Calculated properties

- Cs5GdS4 in P-4m2: DFT-PBE largest atomic magnetic moment 6.91 μ_B, magnetization 0.18 T, ferromagnetic stabilization energy relative to the lowest competing magnetic order 0.0 meV per magnetic atom
- half-Heusler HfCoAs: DFT-HSE06 computed bandgap 1.80 eV
- K$_4$Ra$_2$SnAs$_4$ in No. 169: r2SCAN+rVV10 formation energy from the elements -0.82 eV atom⁻¹
- Mn$_2$CoGa in No. 166: DFT-r2SCAN mean atomic volume 13.0 Å³ per atom
- K2NaAlH5 in Pmm2: DFT-r2SCAN mean atomic volume 14.8 Å³ per atom
- Ba$_3$InSe$_4$Cl in No. 140: DFT-r2SCAN ρ$_{calc}$ 5.18 g/cm3, signed distance to the hull of all other phases (positive above) 10 meV atom⁻¹, cohesive energy of the solid 4.25 eV atom⁻¹
- breithauptite (NiSb) in P63/mmc: DFT-PBE mean atomic volume 17.6 Å³ per atom [observed: volume 17.28 Å³/atom (diffraction)]
- Ba$_5$SnSbI$_3$ in No. 8: r2SCAN with spin-orbit coupling spin splitting at the top of the valence band with the r2SCAN meta-GGA 12 meV, CBM spin splitting (r2SCAN) 0.000 meV, Rashba parameter at the conduction band minimum (r2SCAN) 0.04 eV Å, ΔE$_{valley}$ (VBM, r2SCAN) 0.000 meV